Computed values

monoclinic PtPdNi2Si4 (space group Pm), under uniaxial strain of +1.5% in the [010] direction | DFT-PBE | electronic DOS in a window of about ±0.2 eV centered on the Fermi energy 0.234 states/eV per atom
tetragonal In3N2As (space group I-4m2) | PET-OMAD-S (machine-learned potential) | bulk modulus K 95 GPa
NbTaSTe3 (space group P3m1) | r²SCAN+rVV10 | atomic volume 25.5 Å^3/atom
rhombohedral GaAlPSb (space group R3m), in the unit cell of GaAlAsSb | DFT-PBEsol | average nearest-neighbour interatomic distance 2.487 Å | average distance from the P site to its 4 nearest neighbors 2.492 Å
orthorhombic Ta2O5 (space group Pmmn) | DFT-PBEsol | effective mass of electrons 0.41 m₀
orthorhombic W2MoO9 (space group Cmmm), under uniaxial strain of +1% in the [100] direction | DFT-PBE | total energy per atom referenced to zero strain 1.501 meV per atom | stress along the uniaxial loading direction (positive for tension) 3.400 GPa
orthorhombic Cu3Al (space group Pmmn), -0.5% equibiaxial strain in (010) | EAM (force field) | atomic volume 12.4 Å^3/atom
trigonal ordered Sc0.5Al0.5N (space group P3m1), under 10 GPa | DFT-r2SCAN | effective mass of electrons 0.54 m₀
BaFe2O4 (space group Cm) | DFT-r2SCAN | highest spin magnetic moment among all atomic sites 3.880 μB [lab value: BaFe2O4 (Cmc21): ordered moment 4.58 μB (for Fe)]
hexagonal BiTeF (space group P63mc) | GW (G0W0 from PBE) | calculated Eg^dir 1.798 eV
tetragonal TlAl2CAs (space group P4mm) | DFT (LDA) | lowest q = 0 optical phonon frequency ν_opt (minus sign if imaginary) 65.05 cm-1
SbSI (space group Pnma), +4.5% shear strain between [010] and [100] | PBE+D3(BJ) | calculated energy band gap 1.46 eV [lab value: unstrained SbSI (paraelectric orthorhombic Pnma): band gap 1.89 eV (single crystal, 300 K, optical absorption spectroscopy)]
trigonal VMoSe3Te (space group P3m1), in the unit cell of WMoSe3Te | DFT (LDA) | electronic DOS in a window of about ±0.4 eV centered on the Fermi energy 0.375 states/eV per atom | near-EF spin polarization -20.38 % | highest spin magnetic moment among all atomic sites 0.816 μB
orthorhombic TiSnS4 (space group Cmmm) | DFT-PBEsol | mass density 3.888 g/cc | average nearest-neighbour interatomic distance 2.424 Å | a 8.273 Å | length of lattice vector b 8.379 Å | c lattice constant 3.633 Å | average distance from the Ti site to its 6 nearest neighbors 2.409 Å
monoclinic TiMoTe4 (space group C2/m), under uniaxial strain of +2% in the [010] direction | rev-vdW-DF2 | calculated energy band gap 0.00 eV
trigonal ordered Ge0.5Si4.5C (space group P3m1), +1.5% equibiaxial strain in (0001) | DFT-PBE | electronic DOS in a window of about ±0.4 eV centered on the Fermi energy 0.080 states/eV per atom | total energy per atom referenced to zero strain 4.286 meV per atom | ⟨σ∥⟩ (tension positive) 2.715 GPa